Computed values

WSeS in P-6m2 / PBE+D3(BJ) / calculated widest gap near the Fermi level 0.854 eV / calculated gap between filled and empty levels 0.854 eV [observed: WSeS (P3m1): optical gap 1.9 eV (film, 1 layer, 0 K, photoluminescence)]
ordered KBr0.5Cl0.5 in P4/mmm, neutral Li_i, 32 atoms/cell / HSE06 / calculated widest gap near the Fermi level 5.603 eV / calculated gap between filled and empty levels 0.000 eV / largest spin moment on one atom 0.005 μB
ordered Ge1.5Si1.5N4 in C2, O_N (site 1 of 4), 6.25% O substitution / HSE06@PBE (remark: doubtful) / calculated widest gap near the Fermi level 1.418 eV / net spin moment of the cell 0.990 μB
ordered Ge0.6Si0.4 in Cm, Sn_Ge (site 6 of 6), 1 out of 18 / GFN1-xTB (tight binding) / calculated widest gap near the Fermi level 0.254 eV / calculated gap between filled and empty levels 0.254 eV [observed: Ge0.6Si0.4 (alloy, amorphous): optical gap 1.41 eV (film, hydrogenated alloy)]
In2GaAsSb2 in Pmn2_1, Sn_As, 1 out of 4 / LAK / calculated widest gap near the Fermi level 0.210 eV / calculated gap between filled and empty levels 0.000 eV
ordered Mg0.5Zn0.5O in P3m1 / LDA / calculated widest gap near the Fermi level 1.557 eV / calculated gap between filled and empty levels 1.557 eV [observed: Mg0.5Zn0.5O (alloy, P63mc): band gap 4.5 eV (film)]
K3SbSe4 in R3c / HSE06@PBE (remark: doubtful) / calculated widest gap near the Fermi level 2.316 eV
K2NaAlF6 in Fm-3m, Ag substituting for Na, 1 in 4 / r²SCAN+rVV10 / calculated widest gap near the Fermi level 4.422 eV / calculated gap between filled and empty levels 4.422 eV
CuInS2 in P6_3/mmc / HSE06 / calculated widest gap near the Fermi level 1.950 eV / calculated gap between filled and empty levels 1.950 eV [observed: CuInS2 (chalcopyrite, I-42d): band gap 1.5 eV]
CaZrS3 in Pnma, Se substituting for S (next to 2 Zr), 1 in 24 / PBEsol / calculated widest gap near the Fermi level 0.390 eV / calculated gap between filled and empty levels 0.390 eV
Mg2ZnO3 in P-3m1 / r²SCAN0 / calculated widest gap near the Fermi level 6.114 eV / calculated gap between filled and empty levels 6.114 eV
ordered Bi2S1.5Te1.5 in P-1 / r²SCAN+D3(BJ)-ATM / calculated widest gap near the Fermi level 0.349 eV / calculated gap between filled and empty levels 0.349 eV [observed: Bi2S1.5Te1.5 (alloy, R-3m): band gap 0.2 eV (ARPES at 10-80 K)]
SnPb3O4 in I4mm / rVV10 / calculated widest gap near the Fermi level 0.889 eV / calculated gap between filled and empty levels 0.889 eV
Al4Te2SeS in P3m1, Ge_Al (site 2 of 4), 1 out of 16 / PBE+D3(BJ) / calculated widest gap near the Fermi level 0.236 eV / calculated gap between filled and empty levels 0.000 eV
monoclinic SrCrO4, Ba_Sr, 1 out of 4 / PBEsol / calculated widest gap near the Fermi level 2.797 eV / calculated gap between filled and empty levels 2.797 eV [observed: undoped SrCrO4 (P21/c): band gap 2.44 eV]
TiSiC2 in P3m1 / HSE03 / calculated widest gap near the Fermi level 1.649 eV / calculated gap between filled and empty levels 1.649 eV
BaSrCd4P4 in P-1, Ge_P (site 1 of 2), 1 out of 12 / PBEsol / calculated widest gap near the Fermi level 0.536 eV / calculated gap between filled and empty levels 0.000 eV
BaCaTi2O6 in Pmm2, Pb_Ca, 1 out of 4 / PBE / calculated widest gap near the Fermi level 2.056 eV / calculated gap between filled and empty levels 2.056 eV
ordered Mg0.4Zn0.6O in R3m, F_O (site 4 of 5), 1 out of 15 / PBE+D3(BJ) / calculated widest gap near the Fermi level 1.048 eV / calculated gap between filled and empty levels 0.000 eV [observed: Mg0.4Zn0.6O (alloy, wurtzite, P63mc): optical gap 4.35 eV (film, 298 K, direct-gap plot, excitonic edge, barrier layer, optical transmittance)]
Bi2GeO5 in Cmc2_1 / HSE06 / calculated widest gap near the Fermi level 3.763 eV / calculated gap between filled and empty levels 3.763 eV [observed: Bi2GeO5 (orthorhombic, Cmc21): optical gap 3.35 eV (powder, nanostructure, from absorption edge near 370 nm, nanosheet microflowers, UV-vis diffuse reflectance)]
InScGaAlO6 in R3, Mg_In, 1 out of 4 / PBEsol / calculated widest gap near the Fermi level 3.357 eV / calculated gap between filled and empty levels 0.000 eV
PbSiC2 in P-4m2, Ge_Si, 1 out of 8 / HSE06@PBE / calculated widest gap near the Fermi level 1.669 eV / calculated gap between filled and empty levels 1.669 eV
ScBi2FeO6 in R3, Ti_Bi (site 2 of 2), 1 out of 6 / HSEsol / calculated widest gap near the Fermi level 1.432 eV / calculated gap between filled and empty levels 0.777 eV / net spin moment of the cell 14 μB / largest spin moment on one atom 4.194 μB
ordered Mg0.5Zn0.5Se in R3m, neutral Zn_i, 28 atoms/cell / HSE06@PBE / calculated widest gap near the Fermi level 1.586 eV / calculated gap between filled and empty levels 1.285 eV